First-principles data

Task: estimate the r2SCAN meta-GGA result for Cu$_{2}$(HF)$_{2}$(HF$_{2}$)F$_{2}$ (C2/c, No. 15).
Answer: atomic volume 11.7 A^3/atom

Q: What does r2SCAN+rVV10 give for SbSCl9 (R-3m)?
A: The atomic volume is 26.3 A^3/atom.

Task: estimate the r2SCAN meta-GGA result for CsCuPdF$_{5}$ (Imma, No. 74).
Answer: atomic volume 16.6 A^3/atom

Task: estimate the r2SCAN+rVV10 result for Cs4RbH5 (R-3m).
Answer: atomic volume 30.1 A^3/atom

Task: estimate the r2SCAN meta-GGA result for CrMnRu$_{4}$Ga$_{2}$ (P4/mmm, No. 123).
Answer: atomic volume 13.3 A^3/atom

Q: What does r2SCAN+rVV10 give for La$_{2}$YScSb$_{4}$ (P2/m, No. 10)?
A: The atomic volume is 31.0 A^3/atom.

Q: What does r2SCAN+rVV10 give for Tl$_{3}$PaPu$_{2}$Se$_{6}$ (C2/m, No. 12)?
A: The atomic volume is 30.0 A^3/atom.

Q: What does r2SCAN meta-GGA give for Rb$_{2}$IrBr$_{2}$F$_{4}$ (I4/mmm, No. 139)?
A: The atomic volume is 22.7 A^3/atom.

Q: What does r2SCAN meta-GGA give for YScAg (I4mm, No. 107)?
A: The atomic volume is 24.2 A^3/atom.

Task: estimate the r2SCAN meta-GGA result for Sm$_{3}$Ru$_{4}$Ge$_{13}$ (Pm$\bar{3}$n, No. 223).
Answer: atomic volume 18.5 A^3/atom
In the lab, it shows a volume of 18.32 Å³/atom (diffraction).

Task: estimate the r2SCAN+rVV10 result for Ba$_{2}$AuP (R3m, No. 160).
Answer: atomic volume 35.9 A^3/atom

Q: What does r2SCAN meta-GGA give for RhPd$_{4}$Cu$_{5}$ (P4/mmm, No. 123)?
A: The atomic volume is 13.2 A^3/atom.

Q: What does r2SCAN meta-GGA give for BaZn2(BO3)2 (P-1)?
A: The atomic volume is 13.4 A^3/atom.
When BaZn2(BO3)2 (P212121) is measured, the volume is 12.63 Å³/atom (diffraction).

Task: estimate the r2SCAN meta-GGA result for InOF (P4$_{1}$2$_{1}$2, No. 92).
Answer: atomic volume 13.7 A^3/atom
In experiments on InOF (Fddd), the volume is 12.48 Å³/atom (diffraction).

Task: estimate the r2SCAN meta-GGA result for Ti$_{6}$PtZn (Pm$\bar{3}$, No. 200).
Answer: atomic volume 16.0 A^3/atom

Q: What does r2SCAN+rVV10 give for K2Pb2Se6U (C2/m)?
A: The atomic volume is 32.3 A^3/atom.